DFT results

ordered Ge0.75Sn0.25 (P-4m2) was studied in DFT (PBE), where its V/N equals 26.9 Å^3/atom.
Within CHGNet 0.3.0 (machine-learned potential), CuAlCr4S8 (F-43m) (+1.5% biaxial strain in (001), no Poisson relaxation) is found to have an E_strain of 3.761 meV per atom and an average in-plane normal stress (+ tensile, − compressive) of 2.247 GPa.
ZnO (F-43m) ([001]–[110] shear strain: +3.6%) was studied in DFT (r2SCAN), where its computed Eg (direct) equals 1.083 eV. In the lab, unstrained ZnO (zinc blende, F-43m) shows a band gap of 3.27 eV.
Within DFT (PBE), PbSb2O6 (R3) is found to have a second-order elastic constant C13 of 14.17 GPa, a second-order elastic constant C33 of 121.3 GPa, a second-order elastic constant C44 of 28.07 GPa, a ν (Hill average) of 0.292, a longitudinal acoustic velocity (polycrystalline average) of 3.340 km s⁻¹ and a transverse acoustic velocity vT in polycrystalline form of 1.810 km s⁻¹.
Within MACE-MPA-0 (machine-learned potential), Co3Fe (C2/m) is found to have a V/N of 11.2 Å^3/atom.
Li2NbOsO6 (R3) was studied in DFT-LDA, where its E_form equals -2.27 eV atom⁻¹.
Within SCAN, Co2Ag2In3Al3 (Pm) (remark: doubtful: it includes the strain energy of another functional's geometry) is found to have an E_form of -0.14 eV atom⁻¹.
simple cubic Si (2.5 GPa) was studied in DFT (PBE), where its V/N equals 15.8 Å^3/atom. When Si (Fd-3m) at ambient pressure is measured, the volume is 20.02 Å³/atom (300 K, diffraction).
Within SevenNet-0 (machine-learned potential), CdHg4S5 (R3m) is found to have a bulk elastic modulus of 46 GPa.
Within DFT-LDA, RuCoNi (I4mm) (remark: doubtful) is found to have a magnetization M of 0.31 μB/atom.
Pd2CdAl3 (Fmm2) (on the lattice of Pd2InAl3) was studied in DFT (PBE), where its computed energy band gap equals 0.00 eV.
Within GFN1-xTB (tight binding), 10H-SiC (P3m1) (+3.6% biaxial strain in the (0001) plane) is found to have an E_strain of 41.89 meV per atom and an average in-plane normal stress (+ tensile, − compressive) of 15.52 GPa.
Within DFT (PBEsol), LiMgN (Pnma) (-4.5% biaxial strain in the (100) plane) is found to have a lattice constant a of 7.335 angstrom, a unit-cell parameter b of 3.323 angstrom, a lattice parameter c of 4.765 angstrom, a density of 2.588 g/cm^3, an average nearest-neighbor distance of 2.027 angstrom and a shortest Mg nearest-neighbour distance of 2.081 angstrom. In experiments on LiMgN (Pnma), a = 7.159, b = 3.507, c = 5.014 Å (powder, on the paper's own axes). In experiments on unstrained LiMgN (antifluorite type), the density is 2.41 g/cm³.
Ba2ZrTiO6 (Fm-3m) (-1% biaxial strain in the (001) plane) was studied in DFT (PBEsol), where its lowest zone-centre optic mode frequency (negative when imaginary) equals 90.30 1/cm.
ZrPd5 (F-43m) was studied in EAM (force field), where its V/N equals 16.5 Å^3/atom.
cubic CaFeO3 was studied in DFT (PBEsol), where its V/N equals 10.4 Å^3/atom.